Computed values

r2SCAN gives Y₄Pa₃Bi₇ (C2/m) a largest atomic moment of 1.39 μB, a magnetisation of 0.00 T, a size of the spin polarisation at Fermi level of 0.00 % and a lead of parallel spins over the best other order of -23 meV per magnetic atom.
r2SCAN predicts that Mn2Al2Ge (P4/nmm) has a largest atomic moment of 3.06 μB, a magnetisation of 0.00 T, a size of the spin polarisation at Fermi level of 0.00 % and a lead of parallel spins over the best other order of -14 meV per magnetic atom.
HSE06 gives Gd₇AlNbV₇O₃₂ (Cm) (remark: the magnetic order is undecided) a largest atomic moment of 6.88 μB, a magnetisation of 0.13 T and a lead of parallel spins over the best other order of -1 meV per magnetic atom.
r²SCAN+rVV10 gives Ca₂FeGaO₆ (P2₁/c) a largest atomic moment of 2.37 μB, a magnetisation of 0.00 T and a lead of parallel spins over the best other order of -12 meV per magnetic atom.
r²SCAN+U predicts that NiRe₂O₈ (P3̄m1) (remark: the magnetic order is undecided) has a largest atomic moment of 1.73 μB, a magnetisation of 0.13 T and a lead of parallel spins over the best other order of 0.0 meV per magnetic atom.
r²SCAN+rVV10 predicts that EuSc₂₂HfTe₁₂Se₂₄ (Pmm2) (remark: the magnetic order is undecided) has a largest atomic moment of 6.67 μB, a magnetisation of 0.05 T and a lead of parallel spins over the best other order of 0.0 meV per magnetic atom.
r²SCAN+rVV10 gives LiPtSc6I12 (R-3) (remark: the magnetic order is undecided) a largest atomic moment of 0.08 μB and a magnetisation of 0.02 T.
r²SCAN+D4 predicts that Y₈C₃ (R3̄m) (remark: the magnetic order is undecided) has a largest atomic moment of 0.08 μB, a magnetisation of 0.09 T and a size of the spin polarisation at Fermi level of 16 %.
r2SCAN gives CoRhGe₂ (P2₁/c) a largest atomic moment of 1.21 μB, a magnetisation of 0.00 T, a size of the spin polarisation at Fermi level of 0.00 % and a lead of parallel spins over the best other order of -39 meV per magnetic atom.
When Mn (I-43m) is measured, the ordered moment is 1.7 μB (for Mn). r2SCAN gives Mn (I-43m) a largest atomic moment of 3.93 μB, a magnetisation of 0.30 T and a size of the spin polarisation at Fermi level of 14 %.
r2SCAN gives HfMoO₄ (P2₁/c) a largest atomic moment of 0.98 μB, a magnetisation of 0.00 T and a lead of parallel spins over the best other order of -86 meV per magnetic atom.
r2SCAN predicts that FeCo₃B₂ (Fmm2) has a largest atomic moment of 2.65 μB, a magnetisation of 1.46 T, a size of the spin polarisation at Fermi level of 34 % and a lead of parallel spins over the best other order of 79 meV per magnetic atom.
r²SCAN+U gives Ni₂Mn₅O₁₂ (P2/m) a largest atomic moment of 2.76 μB, a magnetisation of 0.85 T and a lead of parallel spins over the best other order of -16 meV per magnetic atom.
r2SCAN predicts that Co2PtGe4As2 (P21/c) (remark: the magnetic order is undecided) has a largest atomic moment of 0.71 μB, a magnetisation of 0.00 T, a size of the spin polarisation at Fermi level of 0.00 % and a lead of parallel spins over the best other order of -2.6 meV per magnetic atom.
r2SCAN gives GaTiO₃ (C2/m) a largest atomic moment of 0.67 μB, a magnetisation of 0.00 T and a lead of parallel spins over the best other order of -3 meV per magnetic atom.
r2SCAN predicts that Y₄CoIr₃Al₄ (Pm) has a largest atomic moment of 1.00 μB, a magnetisation of 0.00 T, a size of the spin polarisation at Fermi level of 0.00 % and a lead of parallel spins over the best other order of -38 meV per magnetic atom.
r2SCAN gives UZr₃C₄ (I4₁32) (remark: the magnetic order is undecided) a largest atomic moment of 0.17 μB, a magnetisation of 0.02 T, a size of the spin polarisation at Fermi level of 11 % and a lead of parallel spins over the best other order of 4 meV per magnetic atom.
HSE06 gives Mg₆CoO₇ (R3̄) (remark: the magnetic order is undecided) a largest atomic moment of 2.62 μB, a magnetisation of 0.27 T and a lead of parallel spins over the best other order of 0.0 meV per magnetic atom.
r²SCAN+rVV10 predicts that GdAs₂₃Te₁₂Se₂₄ (Cm) (remark: the magnetic order is undecided) has a largest atomic moment of 6.98 μB, a magnetisation of 0.05 T and a lead of parallel spins over the best other order of 0.0 meV per magnetic atom.
r2SCAN gives Eu₂Hf₇N₁₁ (C2/m) (remark: the magnetic order is undecided) a largest atomic moment of 6.26 μB, a magnetisation of 0.58 T, a size of the spin polarisation at Fermi level of 94 % and a lead of parallel spins over the best other order of 0.0 meV per magnetic atom.
r2SCAN gives Pb₂Sc₄N₃ (P3̄m1) a largest atomic moment of 0.05 μB, a magnetisation of 0.04 T and a size of the spin polarisation at Fermi level of 9 %.
HSE06 predicts that MgNiTi₃SnO₁₀ (P1̄) (remark: the magnetic order is undecided) has a largest atomic moment of 1.70 μB, a magnetisation of 0.00 T and a lead of parallel spins over the best other order of -1 meV per magnetic atom.
r2SCAN predicts that Mn₅Si₂ (P4₁2₁2) (remark: the magnetic order is undecided) has a largest atomic moment of 3.56 μB, a magnetisation of 0.13 T and a size of the spin polarisation at Fermi level of 5 %.
r2SCAN gives Cr₂GeO₅ (C2/c) a largest atomic moment of 2.28 μB, a magnetisation of 0.00 T and a lead of parallel spins over the best other order of -64 meV per magnetic atom.
r2SCAN predicts that U₃As₅S (Pmmn) has a largest atomic moment of 2.12 μB and a size of the spin polarisation at Fermi level of 0.00 %.
r²SCAN+U+rVV10 gives CoHPO3·H2O (Pca21) a largest atomic moment of 2.63 μB, a magnetisation of 0.00 T and a lead of parallel spins over the best other order of -1 meV per magnetic atom.
r2SCAN predicts that NaNpO3 (Pnma) has a largest atomic moment of 1.75 μB, a magnetisation of 0.33 T and a lead of parallel spins over the best other order of 9 meV per magnetic atom.
r2SCAN predicts that CoHf₃Te₆ (R3̄) has a largest atomic moment of 1.85 μB, a magnetisation of 0.00 T, a size of the spin polarisation at Fermi level of 0.00 % and a lead of parallel spins over the best other order of -6 meV per magnetic atom.
r²SCAN+U predicts that KNi₂O₄ (R3̄m) has a largest atomic moment of 1.65 μB, a magnetisation of 0.00 T and a lead of parallel spins over the best other order of -2.1 meV per magnetic atom.
r²SCAN+rVV10 predicts that NbMo₂O₈ (C2/m) (remark: the magnetic order is undecided) has a largest atomic moment of 0.12 μB, a magnetisation of 0.03 T and a size of the spin polarisation at Fermi level of 20 %.
r2SCAN predicts that LuZrCo₂Si₂ (P2₁/m) has a largest atomic moment of 1.07 μB, a magnetisation of 0.00 T and a size of the spin polarisation at Fermi level of 2 %.
r2SCAN predicts that Sc₃Ga₄TiO₁₂ (P1̄) has a largest atomic moment of 0.67 μB, a magnetisation of 0.00 T and a lead of parallel spins over the best other order of -5 meV per magnetic atom.